Compound  Space group  Functional  Result  measured
Cd3Be3Se2Te4  Cm  optPBE-vdW  calculated lowest direct band-gap energy E_dir 1.299 eV  -
MgBaF₄  Cmcm, orthorhombic  GLLB-SC  calculated lowest direct band-gap energy E_dir 12.74 eV  MgBaF4 (Cmc21): optical gap 9.5 eV (absorption onset from transmission and excitation spectra)
Ac₂SiCl₂  P3̄m1, trigonal  rev-vdW-DF2  calculated lowest direct band-gap energy E_dir 0.536 eV  -
K2AgAuTe2  C2/m  HSE06  calculated lowest direct band-gap energy E_dir 2.953 eV; directionally averaged hole effective mass (harmonic mean) 0.710 mₑ  -